HSE06 predicts that a sodium dopant on a potassium site (Na_K) in AgKCl₃ [C2/c] (1 in every 6 substituted) has a theoretical largest spacing between adjacent energy levels near the Fermi level of 3.244 eV and a theoretical gap between the highest occupied and lowest unoccupied levels of 0.000 eV.
r2SCAN gives a neutral tin-on-arsenic antisite (Sn_As) in SnCuAsS₄ [Imma] (28-site supercell) a theoretical largest spacing between adjacent energy levels near the Fermi level of 0.229 eV and a theoretical gap between the highest occupied and lowest unoccupied levels of 0.000 eV.
HSE06 gives ZrSi₃O₈ [Cmmm] a theoretical largest spacing between adjacent energy levels near the Fermi level of 4.750 eV and a theoretical gap between the highest occupied and lowest unoccupied levels of 4.750 eV.
HSE06+D3(BJ) predicts that a barium dopant on a rubidium site (Ba_Rb) in NbRbOBr₄ [C2] (1 in every 4 substituted) has a theoretical largest spacing between adjacent energy levels near the Fermi level of 2.019 eV, a theoretical gap between the highest occupied and lowest unoccupied levels of 0.000 eV, a net spin magnetisation per cell of 1 μB and a highest spin moment of any atom of 0.225 μB.
DD-RSH-CAM predicts that Ta substituting for La in rhombohedral LaGaO3 [R-3c] (1 in 8) has a theoretical largest spacing between adjacent energy levels near the Fermi level of 4.005 eV, a theoretical gap between the highest occupied and lowest unoccupied levels of 2.199 eV, a net spin magnetisation per cell of 2 μB and a highest spin moment of any atom of 1.433 μB. Experimentally, undoped LaGaO3 (orthorhombic perovskite, Pnma) has a band gap of 4.4 eV.
vdW-DF-C09 gives In2GaP3 [Pmm2] a theoretical largest spacing between adjacent energy levels near the Fermi level of 0.816 eV and a theoretical gap between the highest occupied and lowest unoccupied levels of 0.816 eV.
DD-r2SCANH predicts that Ag2Te3Mo3O16 [C2] has a theoretical largest spacing between adjacent energy levels near the Fermi level of 3.834 eV and a theoretical gap between the highest occupied and lowest unoccupied levels of 3.834 eV. In experiments on it, the band gap is 2.85 eV.
HSE06 predicts that a boron dopant on an aluminum site (B_Al) in chalcopyrite AlCuS₂ [I-42d] (25% B substitution) has a theoretical largest spacing between adjacent energy levels near the Fermi level of 3.069 eV and a theoretical gap between the highest occupied and lowest unoccupied levels of 3.069 eV. Measurements on undoped AlCuS2 (chalcopyrite, I-42d) find a band gap of 3.49 eV (300 K, direct, electroreflectance).